DFT results

Zr4Ni3Rh in Pmm2 / r2SCAN meta-GGA / formation energy -0.55 eV atom⁻¹
anti-rutile dititanium nitride / DFT (PBEsol) / formation energy -1.46 eV atom⁻¹; vs expt.: formation enthalpy -397.4 kJ/mol (handbook value quoted as experimental)
Nd5ErS8 in I-4 / r2SCAN+rVV10 / formation energy -2.35 eV atom⁻¹
CaSe$_2$C$_2$N$_2$ in C2/c, no. 15 / HSE06 hybrid DFT / formation energy -0.27 eV atom⁻¹
YGa28Al3O48 in P1 / r2SCANh / formation energy -2.27 eV atom⁻¹
TaVMo2B4 in Cm / r2SCAN meta-GGA / formation energy -0.71 eV atom⁻¹
Rh$_6$Nb$_7$ in R$\bar{3}$m, no. 166 / r2SCAN meta-GGA / formation energy -0.41 eV atom⁻¹
Th2Si3 in Imm2 / r2SCAN meta-GGA / formation energy -0.62 eV atom⁻¹